Simulation summary

compound, space group, observed, functional, volume [Å³/atom]
As1 O4 Yb1, #63, "As1 O4 Yb1 (I41/amd): volume 12.64 Å³/atom (293 K, diffraction)", HSE06, 14.3
Al2 Er3 Ni1 Si3, #38, -, r²SCAN, 17.9
Ba3LaAs3, R3c, -, r2SCAN+rVV10, 33.0
F15 Tc2 V3, #8, -, r2SCAN+U, 15.3
Be1 F4 K1 Li1, #173, -, r2SCAN+rVV10, 13.1
Br1 I3 Rb4, #166, -, r2SCAN+rVV10, 39.9
double perovskite Sr2LaBiO6, -, -, PBE, 16.3
Mn6PdAu2, I4/mmm, -, r²SCAN, 15.3
CsLi2Ba2CaF9, P63/mmc, -, r²SCAN, 14.6
Ba1 Cl6 Pb2, #164, -, r2SCAN+rVV10, 29.4
Co1 Na1 O4 Ti1, #174, -, r²SCAN, 9.7
Cd1 Li2 Se2, #156, -, r2SCAN+rVV10, 21.0
Ni8 S8 V1, #225, -, r²SCAN, 14.6
Ni1 O2 Sr1, #63, volume 14.34 Å³/atom (diffraction), HSE06, 13.8
NaMnF4, P21/c, volume 12.81 Å³/atom (diffraction), r2SCAN+rVV10, 12.0
Ba1 Cs1 Sb1, #216, -, r²SCAN, 52.8